Calculated properties

1. MgNaAs (P4/nmm), (001) surface, film thickness 14.4 Å: DFT (PBEsol) valence band maximum below the vacuum level 3.03 eV
2. MgO (Fm-3m), (110) surface, 6.0 Å film: PBE+D3 valence band maximum below the vacuum level 4.74 eV; vs measured: MgO (Fm-3m): ionisation energy 9.1 eV (UPS)
3. MnMgK2F6 (C2/m), (110) surface, film thickness 9.3 Å: DFT-LDA valence band maximum below the vacuum level 4.03 eV
4. rutile HfO2 (P42/mnm), (001) surface, 14.6 Å film: vdW-DF-C09 valence band maximum below the vacuum level 5.44 eV
5. germanium(II) sulfide (GeS), neutral S antisite on the Ge site in a sheet, 32-atom simulation cell: DFT (PBEsol) (remark: doubtful) valence band maximum below the vacuum level 5.01 eV
6. stannous sulfide (SnS) (Pnma), (010) surface, film thickness 4.0 Å: DFT (PBE) valence band maximum below the vacuum level 5.17 eV; vs measured: SnS (Pnma): ionisation energy 4.71 eV (single crystal, 300 K, XPS)
7. Y2Sc2Si3 (P-6m2), (11-20) surface, 4.7 Å film: DFT (PBEsol) valence band maximum below the vacuum level 3.50 eV
8. Ge3C (R3m), (11-20) surface, film thickness 3.6 Å: r2SCAN meta-GGA valence band maximum below the vacuum level 4.80 eV
9. gallium monophosphide (GaP), (110) surface, film thickness 7.7 Å: r2SCAN meta-GGA valence band maximum below the vacuum level 5.60 eV; vs measured: ionisation energy 6.01 eV ((110) face)
10. AlBN2 (Pmc21), (010) surface, 10.1 Å film: HSE06 hybrid DFT valence band maximum below the vacuum level 6.03 eV
11. high-temperature lanthanum orthoborate, (010) surface, film thickness 10.3 Å: r2SCAN meta-GGA valence band maximum below the vacuum level 6.68 eV
12. Al4GaAs4Sb (R3m), (11-20) surface, film thickness 4.1 Å: optB88-vdW valence band maximum below the vacuum level 5.48 eV
13. CdTeMoO6 (P-421m), isolated sheet, 1L: r2SCAN+D3(BJ) valence band maximum below the vacuum level 8.31 eV
14. anatase-type ZrO2 (I41/amd), (001) surface, 10.7 Å film: DFT (PBE) valence band maximum below the vacuum level 5.93 eV
15. PbSnI6 (R3), sheet, 2 layers: HSE06@PBE valence band maximum below the vacuum level 6.60 eV
16. GaInTe2, isolated sheet: HSE06@PBE valence band maximum below the vacuum level 5.64 eV
17. cubic aluminum monophosphide, (110) surface, film thickness 9.7 Å: WC valence band maximum below the vacuum level 5.70 eV
18. Sn2HfS6 (C2/m), isolated sheet, 2 ML: DFT (PBE) valence band maximum below the vacuum level 6.82 eV
19. SnGeO4 (Cmmm), (010) surface, film thickness 9.8 Å: DFT (PBEsol) valence band maximum below the vacuum level 7.19 eV
20. beta-carborundum, (110) surface, film thickness: 15.4 Å, termination: H: DFT (PBE) valence band maximum below the vacuum level 5.07 eV
21. tin(II) oxide (SnO) (Pnma), isolated sheet, 2 ML: optB88-vdW valence band maximum below the vacuum level 5.29 eV; vs measured: SnO (P4/nmm): ionisation energy 4.65 eV (film, p-type, measured in air, photoelectron spectroscopy in air)
22. chromic chloride (CrCl3), isolated sheet: r2SCAN meta-GGA valence band maximum below the vacuum level 7.28 eV
23. Tl2HF, isolated sheet: HSE03 (remark: doubtful) valence band maximum below the vacuum level 5.03 eV
24. ZnMgO2 (R-3m), (11-20) surface, film thickness 9.1 Å: PBE0@PBE valence band maximum below the vacuum level 6.67 eV
25. CdZnS2, (11-20) film, about 8 Å thick (on the ordered crystal's own axes), with Se for the outermost S: DFT (PBE) valence band maximum below the vacuum level 6.01 eV
26. InBi2SbTe3Se3, isolated sheet: PBE+D3 valence band maximum below the vacuum level 5.38 eV
27. GaIn5Se6 (Cm), isolated sheet, 1L: DFT-LDA (remark: doubtful) valence band maximum below the vacuum level 6.11 eV
28. β-tritin tetranitride, (0001) surface, film thickness 6.9 Å: DFT (PBEsol) valence band maximum below the vacuum level 5.26 eV; vs measured: Sn3N4 (Fd-3m): ionisation energy 5.9 eV (film)
29. BaBiO2Br (I4mm), (100) surface, 8.1 Å film: PBE+D3(BJ) valence band maximum below the vacuum level 4.81 eV
30. barium monosulfide (BaS) (P63/mmc), (11-20) surface, film thickness 10.9 Å: HSE06@PBE valence band maximum below the vacuum level 4.64 eV; vs measured: BaS (cubic, Fm-3m): ionisation energy 4.9 eV (298 K, photoelectric threshold)
31. ZrPI, neutral Zr vacancy defect in a sheet, 36-atom simulation cell: PBE0@PBE (remark: doubtful) valence band maximum below the vacuum level 5.64 eV
32. tetragonal thallium indium selenide (I4/mcm), (101) surface, film thickness 5.2 Å: DFT (PBEsol) valence band maximum below the vacuum level 4.69 eV